Simulation summary

When Ba2CaSbBr2Cl [#123] (lattice parameters set to Sr2CaSbBr2Cl values) is calculated with PBEsol (remark: without LO-TO splitting), the highest zone-center phonon is 188 cm⁻¹.
When Ba2Ag2SeTeCl2 [P4mm] is calculated with HISS+SOC, the elastic Debye temperature is 190.1 K.
We ran PBE0 on calcium ferrite-type strontium indate and found that its computed band gap is 4.19 eV. Measurements on SrIn2O4 (Pnma) find a band gap of 3.6 eV (tunnel structure).
When Sn3Ge3Se3STe2 [Cm] is calculated with PET-OMAD-S (machine-learned potential), the transverse speed of sound in a polycrystal is 1.877 km/s and the elastic Debye temperature is 211.8 K.
We ran rVV10 on solid hydrogen peroxide (HO) (+0.8% (110) biaxial strain) and found that its volume is 7.7 Å³ per atom. In the lab, unstrained HO (P41212) shows a volume of 8.24 Å³/atom (diffraction).
We ran HSE06 on BaFeSeO6 [#149] (lattice parameters set to BaFeTeO6 values) (remark: doubtful) and found that its largest spin moment on one atom is 2.148 μB.
We ran PBEsol on kesterite Ag2ZnSnTe4 and found that its formation energy is -0.17 eV per atom.
When Na2CoSnI6 [#146] is calculated with r²SCAN (remark: doubtful), the lowest optical phonon at the zone centre (negative if imaginary) is 39.77 cm⁻¹.
We ran MACE-MPA-0+D3(BJ) (machine-learned potential) on Cu2TlGaSe4 [I-42m] (remark: without LO-TO splitting) and found that its highest zone-center phonon is 228 cm⁻¹.
When TaAl2Cu [#123] is calculated with PBEsol, the volume is 14.5 Å³ per atom.
We ran r²SCAN on CsLiMnTe2 [#119] (-1.6% (001) biaxial strain) (remark: not the ground state; without LO-TO splitting) and found that its highest zone-center phonon is 322 cm⁻¹.
We ran PET-OMAD-S (machine-learned potential) on Cd2ZnSeTe2 [#21] and found that its shear modulus (Hill average) is 19.93 GPa, its Young's modulus (Hill average) is 53.00 GPa, its Poisson's ratio (Hill average) is 0.329, its longitudinal speed of sound in a polycrystal is 3.483 km/s, its transverse speed of sound in a polycrystal is 1.756 km/s and its elastic Debye temperature is 196.1 K.
When LuSbO2 [C2/m] is calculated with r²SCAN, the volume is 16.7 Å³ per atom.
When ordered Hf0.5Zr0.5O2 [#113] is calculated with WC, the computed band gap is 3.73 eV.
When Mg3Zr4Al [#123] is calculated with mBEEF, the formation energy is -0.05 eV per atom.
When Pb7SnS8 [#123] is calculated with PBEsol, the elastic constant C44 is 19.44 GPa, the Poisson's ratio (Hill average) is 0.271, the longitudinal speed of sound in a polycrystal is 3.724 km/s, the transverse speed of sound in a polycrystal is 2.088 km/s and the elastic Debye temperature is 235.1 K.
When ordered ZnSe0.125Te0.875 [#156] (-3% (10-10) biaxial strain) is calculated with GW (G0W0@r2SCAN), the computed band gap is 1.75 eV.
When bismuth oxytelluride [#139] (-0.8% (001) biaxial strain) is calculated with r²SCAN, the lowest optical phonon at the zone centre (negative if imaginary) is 36.27 cm⁻¹.
We ran RPA@r2SCAN on CaAl2SnO6 [R3] and found that its formation energy is -2.90 eV per atom.
When ordered Sr0.5Ca0.5Sc2O4 [#216] is calculated with PBEsol, the hole mass (harmonic mean over directions) is 1.540 m_e, the shear modulus (Hill average) is 44.50 GPa, the Young's modulus (Hill average) is 120.7 GPa, the highest zone-centre vibration of the computed cell is 635.6 cm⁻¹, the energy of mixing from CaSc2O4 and SrSc2O4 in the Fd-3m structure is 3.217 meV/atom and the Poisson's ratio (Hill average) is 0.356.
When Mg3Pt2In [#123] is calculated with HSE06, the density of states within about 0.2 eV of the Fermi level is 0.230 states/eV per atom.
We ran AM05 on MgTl2SiTe4 [#121] and found that its lowest optical phonon at the zone centre (negative if imaginary) is 21.82 cm⁻¹.
When ZrSnPtS6 [#156] (+0.75% [1-100]/[0001] shear strain) is calculated with rVV10, the computed smallest direct gap is 1.154 eV.
We ran HSE06 on Cu5In [#12] (+1.5% (001) biaxial strain) and found that its computed band gap is 0.00 eV.
We ran LDA on NaCuS [#216] (remark: doubtful: the gap is so narrow that the bands may be crossed or inverted) and found that its computed smallest direct gap is 0.027 eV.
When ordered In0.2Al0.6Ga0.2P0.2As0.8 [#8] is calculated with PET-OMAD-S (machine-learned potential), the longitudinal speed of sound in a polycrystal is 5.134 km/s, the transverse speed of sound in a polycrystal is 2.840 km/s and the elastic Debye temperature is 329.9 K.
We ran r²SCAN on Ta2AuAl [#139] and found that its formation energy is -0.25 eV per atom.
When RuMoSi4C6 [#156] is calculated with PBEsol, the formation energy is 0.13 eV per atom.
When tantalum diboride [#166] is calculated with WC, the computed band gap is 0.00 eV. In the lab, TaB2 (phase not stated) shows a band gap of 0 eV (metallic, no gap).
When double perovskite strontium aluminum niobate (+2% (111) biaxial strain) is calculated with HSE06+BSE, the binding energy of the lowest direct exciton is 0.685 eV and the refractive index at 589 nm with excitons is 2.190.
When MnAu5 [#189] (+4.5% [0001]/[1-100] shear strain) is calculated with MS-PBEl, the magnetic moment is 0.75 μB per atom.
We ran r²SCAN on MgAu2SiTe4 [I-42m] (remark: doubtful: the gap is so narrow that the bands may be inverted) and found that its hole mass (harmonic mean over directions) is 0.093 m_e.